{"compound": "trigonal Ga3P2As", "space_group": "P3m1, #156", "system": "-1.5% biaxial strain in the (0001) plane", "method": "DFT-r2SCAN", "lattice constant a [Å]": 3.845, "lattice constant c [Å]": 9.627, "density [g/cm³]": 4.661, "mean distance to the nearest neighbour [Å]": 2.361, "shortest distance from As to its first shell of neighbours [Å]": 2.393, "longest distance from As to its first shell of neighbours [Å]": 2.445}
{"compound": "trigonal SnAl2CdO6", "space_group": "P-3m1, #164", "method": "r2SCAN+D3(BJ)", "lattice constant a [Å]": 3.145, "lattice constant c [Å]": 13.47, "density [g/cm³]": 5.481, "mean distance to the nearest neighbour [Å]": 1.901}
{"compound": "monoclinic Sn2Ge2S3Se", "space_group": "Cm, #8", "system": "-1% biaxial strain in the (001) plane", "method": "DFT-PBEsol", "lattice constant a [Å]": 13.16, "lattice constant b [Å]": 3.910, "lattice constant c [Å]": 6.991, "density [g/cm³]": 5.242, "mean distance to the nearest neighbour [Å]": 2.639, "shortest distance from Ge to its first shell of neighbours [Å]": 2.500}
{"compound": "monoclinic AlWO4", "space_group": "C2/m, #12", "system": "-0.5% biaxial strain in the (010) plane", "method": "DFT-HSE06", "lattice constant a [Å]": 9.051, "lattice constant b [Å]": 5.726, "lattice constant c [Å]": 4.530, "density [g/cm³]": 7.783, "mean distance to the nearest neighbour [Å]": 1.889, "shortest distance from W to its first shell of neighbours [Å]": 1.893, "observed": "AlWO4 (C2/m): a = 9.069, b = 5.705, c = 4.541 Å (X-ray diffraction, on the paper's own axes); unstrained AlWO4 (C2/m): density = 7.69 g/cm³ (single crystal)"}
{"compound": "CsRbK4Te2H2", "space_group": "I4/mmm", "system": "-4.5% uniaxial strain along [110]", "method": "DFT-r2SCAN", "lattice constant a [Å]": 7.625, "lattice constant c [Å]": 11.25, "density [g/cm³]": 3.214, "mean distance to the nearest neighbour [Å]": 2.926, "shortest distance from Te to its first shell of neighbours [Å]": 3.812, "longest distance from Te to its first shell of neighbours [Å]": 3.955}
{"compound": "monoclinic In4BAs3Sb2", "space_group": "Cm, #8", "method": "DFT-r2SCAN", "lattice constant a [Å]": 14.13, "lattice constant b [Å]": 4.231, "lattice constant c [Å]": 10.43, "density [g/cm³]": 5.692, "mean distance to the nearest neighbour [Å]": 2.471, "β of the conventional cell [°]": 118.6}
{"compound": "TaNbBi2", "space_group": "Pmm2", "method": "DFT-r2SCAN", "lattice constant a [Å]": 3.817, "lattice constant b [Å]": 3.818, "lattice constant c [Å]": 12.59, "density [g/cm³]": 12.52, "mean distance to the nearest neighbour [Å]": 2.870, "shortest distance from Nb to its first shell of neighbours [Å]": 2.873}
{"compound": "InAl4PSb4", "space_group": "I-4", "method": "DFT-HSE06", "lattice constant a [Å]": 9.618, "lattice constant c [Å]": 6.094, "density [g/cm³]": 4.364, "mean distance to the nearest neighbour [Å]": 2.552}
{"compound": "tetragonal AlGa2InSb4", "space_group": "P-42m, #111", "method": "DFT-HSE06", "lattice constant a [Å]": 6.244, "lattice constant c [Å]": 6.257, "density [g/cm³]": 5.229, "mean distance to the nearest neighbour [Å]": 2.691, "shortest distance from Ga to its first shell of neighbours [Å]": 2.676, "longest distance from Ga to its first shell of neighbours [Å]": 2.676}
{"compound": "orthorhombic GeSiO4", "space_group": "Cmmm, #65", "system": "+1% biaxial strain in the (001) plane", "method": "DFT-r2SCAN", "lattice constant a [Å]": 6.108, "lattice constant b [Å]": 6.174, "lattice constant c [Å]": 2.761, "density [g/cm³]": 5.255, "mean distance to the nearest neighbour [Å]": 1.811, "shortest distance from Ge to its first shell of neighbours [Å]": 1.854}
{"compound": "wurtzite CdS", "system": "-1.5% uniaxial strain along [1-100]", "method": "DFT-HSE06", "lattice constant a [Å]": 4.130, "lattice constant c [Å]": 6.797, "density [g/cm³]": 4.726, "mean distance to the nearest neighbour [Å]": 2.541, "shortest distance from S to its first shell of neighbours [Å]": 2.541, "longest distance from S to its first shell of neighbours [Å]": 2.551, "observed": "unstrained CdS (P63mc): density = 4.82 g/cm³ (300 K); unstrained CdS (hexagonal, P63mc): a = 4.136, c = 6.713 Å"}
{"compound": "trigonal Zr2HfS2Se4", "space_group": "P3m1, #156", "system": "+0.75% biaxial strain in the (0001) plane", "method": "r2SCAN+D3(BJ)", "lattice constant a [Å]": 3.763, "lattice constant c [Å]": 18.17, "density [g/cm³]": 5.522, "mean distance to the nearest neighbour [Å]": 2.632, "shortest distance from Hf to its first shell of neighbours [Å]": 2.557, "longest distance from Hf to its first shell of neighbours [Å]": 2.684}
{"compound": "tetragonal YBaSe2F", "space_group": "P4/mmm, #123", "system": "-2% biaxial strain in the (001) plane", "method": "DFT-r2SCAN", "lattice constant a [Å]": 5.476, "lattice constant c [Å]": 4.376, "density [g/cm³]": 5.101, "mean distance to the nearest neighbour [Å]": 2.672, "shortest distance from Y to its first shell of neighbours [Å]": 2.188, "longest distance from Y to its first shell of neighbours [Å]": 2.188}
{"compound": "cubic CdMg3Te4", "space_group": "P-43m, #215", "system": "at 1 GPa", "method": "DFT-r2SCAN", "lattice constant a [Å]": 6.431, "density [g/cm³]": 4.343, "mean distance to the nearest neighbour [Å]": 2.779, "shortest distance from Te to its first shell of neighbours [Å]": 2.772, "longest distance from Te to its first shell of neighbours [Å]": 2.823, "change in volume [%]": -2.426}
{"compound": "hexagonal NiBaO3", "space_group": "P63mc, #186", "method": "DFT-PBEsol", "lattice constant a [Å]": 5.587, "lattice constant c [Å]": 4.792, "density [g/cm³]": 6.256, "mean distance to the nearest neighbour [Å]": 2.054, "shortest distance from O to its first shell of neighbours [Å]": 1.866, "longest distance from O to its first shell of neighbours [Å]": 1.869, "observed": "a = 5.631, c = 4.808 Å (diffraction)"}
{"compound": "monoclinic In4Se5S", "space_group": "Cm, #8", "system": "+1.2% uniaxial strain along [010]", "method": "r2SCAN+D3(BJ)", "lattice constant a [Å]": 18.86, "lattice constant b [Å]": 3.956, "lattice constant c [Å]": 6.899, "density [g/cm³]": 5.749, "mean distance to the nearest neighbour [Å]": 2.606, "shortest distance from Se to its first shell of neighbours [Å]": 2.621}